First-principles data

Crystal  Space group  System  measured  Method  Remark  Result
gallium aluminum antimonide GaAl2Sb3  P3m1  -  -  PET-OMat-S (machine-learned potential)  -  average volume per atom 30.2 A^3/atom
GeSb2S4  R-3m  constrained to the GeSb2Se4 lattice  -  rVV10  -  average nearest-neighbor distance 2.729 angstrom; mean S-site bond distance (CN = 6) 2.926 angstrom
TaSi3C2Ge2  P3m1  at 4 GPa  -  MACE-MPA-0 (machine-learned potential)  -  average volume per atom 14.0 A^3/atom
Au4AgPdSn2 intermetallic  R3m  -  -  PET-OMat-S (machine-learned potential)  -  heat of formation -0.13 eV/atom
rock-salt scandium monosulphide  -  -  -  GGA-PBE  -  incompressibility 100 GPa
VWS2Se2  -  sheet, on the lattice of NbWS2Se2  -  GGA-PBE  -  work function 5.57 eV
Y3AlO6  Cm  -  -  MACE-MPA-0+D3(BJ) (machine-learned potential)  -  G_VRH 47.63 GPa; VRH-averaged elastic modulus E 121.0 GPa; Poisson's ratio (Voigt–Reuss–Hill average) 0.270; longitudinal acoustic velocity (polycrystalline average) 5.774 km s⁻¹; transverse acoustic velocity v_T in polycrystalline form 3.239 km s⁻¹; elastic Debye temperature θ_D 442.6 K
red copper oxide  Pn-3m  [111] axis strained uniaxially by +1%  unstrained Cu2O (Pn-3m): volume = 12.97 Å³/atom (diffraction)  PET-OMat-S (machine-learned potential)  -  average volume per atom 13.1 A^3/atom
gallium aluminum phosphide Ga2AlP3  P3m1  ε_biax = +1% in the (0001) plane  -  GGA-PBEsol  -  average volume per atom 20.5 A^3/atom
scandium gallium nitride Sc2GaN3  P-3m1  ε_biax = -0.5% in the (0001) plane  -  GGA-PBEsol  -  calculated smallest direct gap 1.906 eV
indium aluminum oxide InAlO3  P63/mmc  9 GPa  -  GGA-PBE  without LO-TO splitting  highest Γ-point phonon frequency 790 cm⁻¹
cubic cadmium(II) telluride  -  -  bulk modulus = 42.5 GPa (zincblende, ultrasonic)  PBE+D3(BJ)  -  incompressibility 40 GPa